spinel MgV₂O₄ (Fd3̄m), +1.6% uniaxial strain along [001] by rev-vdW-DF2+U (remark: not the ground state) -> DOS near EF (about ±0.4 eV) 0.455 states/eV per atom, spin polarization around the Fermi energy 100 %, maximum atom-resolved spin moment 1.896 μ_B [experiment: MgV2O4 (Fd-3m): ordered moment = 0.47 μB (for V, the component along c, at a low temperature, by neutron diffraction, on a single crystal)]
CrRh (P4/mmm) by DFT (LDA) -> DOS near EF (about ±0.4 eV) 1.068 states/eV per atom
CuS (P6₃mc) by PBEsol+D3(BJ) -> DOS near EF (about ±0.4 eV) 0.779 states/eV per atom
δ′-NbN by DFT-PBEsol -> DOS near EF (about ±0.4 eV) 0.218 states/eV per atom, unscreened plasma energy averaged over polarisation directions 3.477 eV, free-carrier plasma energy in the ab plane 3.239 eV, Drude plasma energy ħω_p along the c axis 3.909 eV, orientationally averaged ρλ figure of merit 20.70 10⁻¹⁶ Ω m², basal-plane resistivity scaling figure of merit (ρ0λ) 24.17 10⁻¹⁶ Ω m² [experiment: NbN (Fm-3m): plasma energy = 9.15 eV (film, Drude-Lorentz fit to a published dielectric function), plasma energy = 7.17 eV (film, 295 K, Drude-Lorentz fit to published optical spectra)]
SrPtAs (Fdd2) by mBEEF -> DOS near EF (about ±0.4 eV) 0.412 states/eV per atom
B₄N₂AsP (Pm) by DFT (LDA) -> DOS near EF (about ±0.4 eV) 0.030 states/eV per atom
Ca2Rh2Ag (C2/m) by SCAN+rVV10 -> DOS near EF (about ±0.4 eV) 0.641 states/eV per atom
Dy₄Pt₄BiSb₃ (P4̄3m) by hybrid DFT (HSE06) (remark: doubtful) -> DOS near EF (about ±0.4 eV) 1.007 states/eV per atom